According to r2SCAN+D3(BJ), PdNb2S4TeSe (Cm) has an average distance between Se and its 3 nearest neighbours of 2.572 Å and an average distance between Te and its 3 nearest neighbours of 2.752 Å.
At the DFT-PBEsol level, In5ZnCa (P4/mmm) (remark: without LO-TO splitting) shows a top zone-centre optical mode of 181 cm^-1.
According to DFT-r2SCAN, Ni2PdPtSi2 (P4mm) (-0.8% [001] uniaxial strain) has a ρ × λ parallel to the c axis of 33.49 10⁻¹⁶ Ω m², a ΔE vs. the undeformed cell of 0.671 meV atom⁻¹ and a stress along the uniaxial loading direction (positive for tension) of -2.168 GPa.
In the lab, unstrained SnCu3 (Cmcm) shows a resistivity of 8.93 μΩ cm (polycrystal, 295 K, van der Pauw). In the lab, unstrained SnCu3 (phase not stated) shows a resistivity of 8.93 μΩ cm (298 K). At the DFT-r2SCAN level, SnCu3 (I4/mmm) (keeping the Cu3Ge lattice) shows a phonon-limited basal-plane resistivity at 300 K of 3.166 μΩ cm, a phonon-limited electrical resistivity ρ_c at 300 K of 3.527 μΩ cm, a λ of 0.171 and an electronic mean free path at T = 300 K of 29.50 nm.
According to DFT-r2SCAN, PtV3B4 (Pmmm) has a formation energy of -0.74 eV/atom.
At the DFT-PBEsol level, Ni3GaSi2 (P6/mmm) shows a basal-plane ρλ of 21.28 10⁻¹⁶ Ω m², a ρ × λ parallel to the c axis of 7.965 10⁻¹⁶ Ω m², a Poisson's ratio from the Hill-averaged bulk and shear moduli of 0.285, an isotropic aggregate V_P of 6.699 km/s, a S-wave velocity of the polycrystalline material of 3.671 km/s and a Debye temperature from elastic wave velocities of 520.1 K.
At the DFT-r2SCAN level, Ta7Nb (P4/mmm) shows a V/N of 18.0 Å³ per atom.
According to BEEF-vdW, MoWS2Se2 (P-6m2) has a conduction-band effective mass of 0.45 m0.
At the DFT-r2SCAN level, Ag3PO4 (I-42m) shows a minimum optical phonon frequency ω_min at the Γ point (imaginary modes negative) of -33.60 cm^-1.
According to r2SCAN+D3(BJ)-ATM, PtPdSr2As2 (Pc) has an average DOS within approximately ±0.4 eV of the Fermi level of 0.391 states/eV per atom.
At the PET-OMAD-S (machine-learned potential) level, InGa4As5 (I-4) shows a V/N of 23.7 Å³ per atom.
At the DFT-PBEsol level, CsRbAgSb (P21/m) shows an orientationally averaged effective hole mass (harmonic average) of 1.610 m0, a G_VRH of 7.22 GPa, a modulus of elasticity (Hill average) of 18.90 GPa, a Poisson's ratio from the Hill-averaged bulk and shear moduli of 0.309 and an isotropic aggregate V_P of 2.317 km/s.
At the Hartree-Fock level, Be3Cd2S3Se2 (R3m) (remark: without LO-TO splitting) shows a top zone-centre optical mode of 654 cm^-1.
At the PET-OMat-S (machine-learned potential) level, V10TiZr (C2/m) shows a V/N of 14.5 Å³ per atom.
At the r2SCAN+D4 level, Zn5MgO6 (P-3m1) (+1% [0001] uniaxial strain) shows a minimum optical phonon frequency ω_min at the Γ point (imaginary modes negative) of 67.61 cm^-1, an average electronic part of the relative permittivity of 4.386 and a directionally averaged long-wavelength refractive index of 2.094.
At the GAM level, BaSrLaRuO6 (R3) (remark: not the ground state) shows a formation energy of -2.05 eV/atom.